Calculated properties

Hf3Pt12Sn (P4/mmm) | r²SCAN | plasma frequency ω_p 1.59 eV | rms Fermi velocity ⟨v_F²⟩^(1/2) 3.59 ×10⁵ m/s | resistivity–mean free path product (ρλ) 79.2 ×10⁻¹⁶ Ω m² | ω_p,min 0.81 eV | max. plasma freq. 1.86 eV | resistivity scaling figure of merit ρλ for the best axis 58.9 ×10⁻¹⁶ Ω m²
TiNb3 (P4/mmm) | r²SCAN | shortest Nb–Nb bond length 2.85 Å | minimum titanium–niobium bond distance d_min 2.85 Å
Al1 Y5 Zn4 (No. 123) | r²SCAN | reflectance at 450 nm 51 % | reflectance at 550 nm 51 % | reflectance at 633 nm 53 % | reflectance at 650 nm 53 %
D022 NbAl3 | r²SCAN | color coordinate L* 78 | CIELAB a* 2 | b* (CIELAB color) -3 | chroma in the CIE L*a*b* colour space 4
Nb2 Sc1 Zn6 (No. 191) | r²SCAN | μ_0M 0.041 T | spin polarization ratio at the Fermi level -4 %
C10H24GaN3 (No. 2) | r2SCAN+rVV10 | electron effective mass at 20° from the a axis 1.1 m0 | m_e* at 4° from b 1.5 m0 | m_e* (5° from c*) 3.2 m0
ZrTaAlC (P63mc) | r²SCAN | shear modulus G 119 GPa | Young's modulus 289 GPa | Poisson's ratio σ 0.21 | density 8.26 g/cm^3 | bulk modulus under hydrostatic loading 168 GPa | A^U 0.10
Cu4Au4Zn3 (Immm) | r²SCAN | mean Cu Bader volume 11.7 Å³ | mean Au Bader volume 19.0 Å³ | mean Zn Bader volume 11.3 Å³
Fe1 Pt1 V2 (No. 123) | r²SCAN | real part of the dielectric function at 633 nm -0.16 | imaginary relative permittivity (2nk) at 633 nm 24
O5 Ra4 Rb1 (No. 12) | r²SCAN | minimum radium–oxygen bond distance d_min 2.67 Å | minimum rubidium–oxygen bond distance d_min 2.91 Å
N1 Zr1 (No. 194) | r²SCAN | bulk modulus 259 GPa; vs lab value: N1 Zr1 (Fm-3m): bulk modulus = 248 GPa
C5H5CoN2S2 (No. 14) | HSE06 | calculated minimum direct band gap 2.97 eV | calculated E_g^SOC 2.86 eV